Simulation summary

## tetragonal Au1 S1 U1 (P4/nmm)
PBE results
highest magnetic moment on any atom: 2.25 μ_B
saturation magnetic polarisation Js: 0.54 T
absolute DOS spin polarization at EF: 68 %
energy by which FM order is favored over the best competing order: 16 meV per magnetic atom

## Cr2SeS2 (P1)
r2SCAN results
theoretical band gap: 0.72 eV

## tetragonal Ca5 Cl6 Cu2 O4 (I4/mmm)
r2SCAN+rVV10 results
enthalpy of formation: -2.43 eV per atom

## orthorhombic Bi1 Mg1 Rh1 (Pnma)
r2SCAN results
enthalpy of formation: -0.29 eV per atom

## PTeO4F (P-1)
r2SCAN+D4 results
enthalpy of formation: -1.96 eV per atom

## cubic zirconium monohydride (P4̄3n), no spin
r2SCAN results
mean atomic volume: 12.4 Å³ per atom
observed: ZrH (P42/mmc): volume 13.01 Å³/atom (diffraction)

## monoclinic Ag1 Cl4 Na1 (P2₁/c)
HSEsol results
mean atomic volume: 25.9 Å³ per atom

## monoclinic I5 Mn1 W1 (C2/m)
r2SCAN+U+rVV10 results
magnetization M: 0.00 μ_B/atom

## Na2Sb2(C2O4)F6 (C2/c)
r2SCAN+rVV10 results
mean atomic volume: 13.4 Å³ per atom
observed: volume 13.81 Å³/atom (diffraction)

## 4H-cadmium iodide (P6₃mc)
r2SCAN+rVV10 results
shear modulus: 10 GPa
elastic modulus: 24 GPa
observed: CdI2 (CdI2 type, P-3m1): shear modulus 8.51 GPa (298 K, Hill average of single-crystal elastic constants, Brillouin scattering)

## rhombohedral I1 Sb1 Sr2 (R3̄m)
PBE results
enthalpy of formation: -1.34 eV per atom

## cotunnite-type ZrO2 (Pnma)
r2SCAN results
magnetization M: 0.00 μ_B/atom

## orthorhombic Ca1 Ge1 Pt1 (Pnma)
r2SCAN results
mean atomic volume: 19.6 Å³ per atom
observed: volume 19.59 Å³/atom (diffraction)

## tetragonal C1 Fe7 Zn1 (I4̄m2)
r2SCAN results
mean atomic volume: 11.4 Å³ per atom

## tetragonal Cs3 Li1 Si5 (P4mm)
r2SCAN results
mean atomic volume: 39.6 Å³ per atom

## trigonal Ca1 Cu2 S2 (P3̄m1)
HSE06 results
theoretical Eg^dir: 2.48 eV

## cubic Lu2 Mn1 O4 (Fd3̄m)
r2SCAN results
volumetric mass density: 8.03 g/cm³
formation energy with respect to competing phases: 92 meV per atom
cohesive energy of the solid: 6.53 eV per atom

## tetragonal Ba2 F1 Ra1 S4 Sc1 (I4/mcm)
r2SCAN results
mean atomic volume: 27.7 Å³ per atom

## Bi2ThO4F2 (I4/mmm)
r2SCAN results
mean atomic volume: 14.8 Å³ per atom

## Sr2CrRuO6 (Cmc21)
r2SCAN+U results
volumetric mass density: 5.68 g/cm³
formation energy with respect to competing phases: 31 meV per atom

## orthorhombic Co2 Ge3 Sc3 (Cmcm)
PBE results
volumetric mass density: 5.89 g/cm³
formation energy with respect to competing phases: 14 meV per atom
cohesive energy of the solid: 4.94 eV per atom
density of states at the Fermi energy: 0.55 per eV per atom

## tetragonal vanadium antimonate (I4₁md)
a test of r2SCAN+U's magnetic order (no splitting calculated) results
mean altermagnetic spin-splitting energy calculated with the HSE06 hybrid functional: 0.000 eV

## cubic thallium(I) orthovanadate (I4̄3m)
r2SCAN+rVV10 results
mean atomic volume: 18.5 Å³ per atom

## K2MoO4 (C2/m), no spin
PBE results
volumetric mass density: 2.95 g/cm³
cohesive energy of the solid: 5.08 eV per atom
observed: K2MoO4 (monoclinic, C2/m): density 3.105 g/cm³ (X-ray powder diffraction)